{"compound": "Ti3N", "space_group": "P6322", "method": "MACE-MPA-0 (machine-learned potential)", "remark": "without LO-TO splitting", "highest zone-center phonon frequency [cm-1]": 517}
{"compound": "CI2Se4", "space_group": "Pna21", "system": "at 2 GPa", "method": "vdW-DF3-opt1", "hole mass (harmonic mean over directions) [m_e]": 1.562}
{"compound": "BaMn3O4", "space_group": "Cmmm", "method": "r2SCAN meta-GGA", "net magnetic moment [μB/atom]": 1.5}
{"compound": "C5H7N11O6", "space_group": "P-1", "system": "at 1 GPa", "method": "HSE06+D3(BJ)", "remark": "doubtful: the cell isn't fully relaxed", "calculated band gap [eV]": 3.1}
{"compound": "ScSe3", "space_group": "Cmcm", "method": "vdW-DF2", "density of states within about 0.2 eV of the Fermi level [states/eV per atom]": 0.170}
{"compound": "Ag2GeSiTe4", "space_group": "Fmm2", "system": "+1% uniaxial strain along [001]", "method": "HSE06 hybrid DFT", "lattice constant a [Å]": 8.236, "lattice constant b [Å]": 9.810, "lattice constant c [Å]": 12.30, "density [g/cm³]": 5.526, "mean distance to the nearest neighbour [Å]": 2.632, "shortest distance from Te to its first shell of neighbours [Å]": 2.488}
{"compound": "SnH3Br", "space_group": "Cmc21", "method": "HSEsol", "mean electron effective mass [m_e]": 0.46}
{"compound": "CNTa2", "space_group": "P3m1", "method": "MACE-MPA-0 (machine-learned potential)", "volume [Å³/atom]": 13}
{"compound": "PbS3Se2Zn4", "space_group": "I4mm", "method": "WC", "density of states within about 0.2 eV of the Fermi level [states/eV per atom]": 0.096}
{"compound": "Cr3Te4", "space_group": "R-3", "system": "on the lattice of Mo3Te4", "method": "DFT (PBEsol)", "bulk modulus [GPa]": 18, "experiment": "Cr3Te4 (C2/m): bulk modulus = 43 GPa (powder, synchrotron XRD in diamond anvil cell to 30 GPa)"}
{"compound": "Nb2Fe3Co", "space_group": "P63/mmc", "method": "DFT (PBEsol)", "volume [Å³/atom]": 12}
{"compound": "MgPdPt4Sb", "space_group": "P4/mmm", "system": "-1.5% biaxial strain in the (001) plane", "method": "MACE-MPA-0 (machine-learned potential)", "volume [Å³/atom]": 17}
{"compound": "C2N2SnTe2", "space_group": "P-1", "method": "rev-vdW-DF2", "hole mass (harmonic mean over directions) [m_e]": 0.593}
{"compound": "ClGaS", "space_group": "R3m", "method": "rev-vdW-DF2", "shear modulus (Hill average) [GPa]": 16.11, "Young's modulus (Hill average) [GPa]": 40.55, "elastic constant C11 [GPa]": 89.28, "elastic constant C12 [GPa]": 24.34, "elastic constant C13 [GPa]": 7.57}
{"compound": "Ba2O7Sn2Sr", "space_group": "I4/mmm", "system": "at 5 GPa", "method": "rigid-ion Morse (force field)", "volume [Å³/atom]": 15}
{"compound": "Ca2O4Sn", "space_group": "Pbam", "system": "+1.5% biaxial strain in the (010) plane", "method": "HSEsol", "calculated band gap [eV]": 4.2, "experiment": "unstrained Ca2O4Sn (Pbam): band gap = 5.05 eV"}
{"compound": "vacancy-ordered double perovskite Cs2I6Te", "method": "PET-MAD-S 1.6 (machine-learned potential)", "volume [Å³/atom]": 46}
{"compound": "NpSn3", "space_group": "P4/mmm", "system": "+0.5% biaxial strain in the (100) plane", "method": "r2SCAN meta-GGA", "net magnetic moment [μB/atom]": 0.0}
{"compound": "CdPb3Se4", "space_group": "I-42m", "method": "DFT (PBEsol)", "hole mass (harmonic mean over directions) [m_e]": 0.588}
{"compound": "Hg4PbS5", "space_group": "I4/mmm", "method": "r2SCAN meta-GGA", "lattice constant a [Å]": 4.013, "lattice constant c [Å]": 27.58, "density [g/cm³]": 8.745, "mean distance to the nearest neighbour [Å]": 2.714, "shortest distance from S to its first shell of neighbours [Å]": 2.670, "longest distance from S to its first shell of neighbours [Å]": 2.869}
{"compound": "Pt2CoAl4", "space_group": "P4/mmm", "method": "r2SCAN meta-GGA", "density [g/cm³]": 8.888, "mean distance to the nearest neighbour [Å]": 2.561, "lattice constant a [Å]": 4.205, "lattice constant c [Å]": 5.886, "mean distance from the Pt site to its 8 nearest neighbours [Å]": 2.566}
{"compound": "ordered Ga0.2Al0.8As", "space_group": "I-4m2", "method": "vdW-DF-C09", "remark": "doubtful: it includes the strain energy of another functional's geometry", "formation energy [eV/atom]": -0.4}
{"compound": "Ca4CdNi4", "space_group": "C2/m", "method": "HISS", "calculated band gap [eV]": 0.0}
{"compound": "S5SeTeZn7", "space_group": "R3m", "system": "+1.5% uniaxial strain along [0001], other dimensions held", "method": "HSE06 hybrid DFT", "calculated band gap [eV]": 1.1}